formula  space group  case  method  remark  result  measured
Au₃Pd  Pmmn, orthorhombic  -  GGA-PBE  -  average volume per atom 17.3 Å^3/atom  -
SnPtSe4  -  sheet  GGA-PBEsol  -  lattice parameter a 3.757 Å; b 6.492 Å; mean nearest-neighbour (NN) spacing 2.539 Å; vertical height h between the lowest and highest atoms 3.001 Å; shortest Sn nearest-neighbour distance 2.687 Å; distance from tin to the furthest atom in its first coordination sphere 2.703 Å  -
ZnSiN₂  R3m, rhombohedral  -  LDA  doubtful  total (electronic + ionic) dielectric constant 10.3  -
Sb₆TeSe₅  P3m1, trigonal  -  PBE+D3(BJ)  -  calculated density 6.316 g/cm^3; mean nearest-neighbour (NN) spacing 2.884 Å; lattice parameter a 4.122 Å; length of lattice vector c 22.39 Å; first-shell ⟨d⟩ at the Sb site 2.951 Å  -
BiSb  R3m, rhombohedral  +4.5% uniaxial deformation along [0001], cell otherwise fixed  LDA  -  mean nearest-neighbour (NN) spacing 2.982 Å; shortest Bi nearest-neighbour distance 2.982 Å; distance from bismuth to the furthest atom in its first coordination sphere 3.456 Å  -
LiCo₄PBi₂  P4/mmm, tetragonal  -  RPBE  doubtful  spin polarisation in the vicinity of the Fermi level -39.81 %; largest atomic spin magnetic moment 0.272 μ_B  -
w-BN  P6₃mc, hexagonal  -  r²SCAN  without LO-TO splitting  highest Γ-point phonon frequency 1145 cm-1  BN (hexagonal layered (h-BN), P63/mmc): highest zone-centre phonon = 1365 cm⁻¹ (powder, Raman spectroscopy)
C2/c clinoferrosilite (FeSiO₃)  -  AFM, alternating (001) planes  revTPSS  -  largest atomic spin magnetic moment 3.540 μ_B  -
TaSbI  P-6m2, hexagonal  -  r²SCAN+D3(BJ)  -  average volume per atom 26.3 Å^3/atom  -
low quartz (SiO₂)  -  -  SCAN  -  computed minimum vertical band gap 6.594 eV  SiO2 (P42/mnm): optical gap = 8.75 eV (single crystal, 290 K, optical absorption threshold)
CdZnSe2  P-4m2  -  HSE06@PBE  -  computed Eg 1.70 eV  CdZnSe2 (alloy, F-43m): band gap = 2.1 eV (experimental value quoted from Adachi's 2009 compilation)
Cu₂ZnSnO₄  P-3m1, trigonal  -  GGA-PBEsol  -  density of states within about 0.2 eV of the Fermi energy 0.563 states/eV per atom; largest atomic spin magnetic moment 0.003 μ_B  -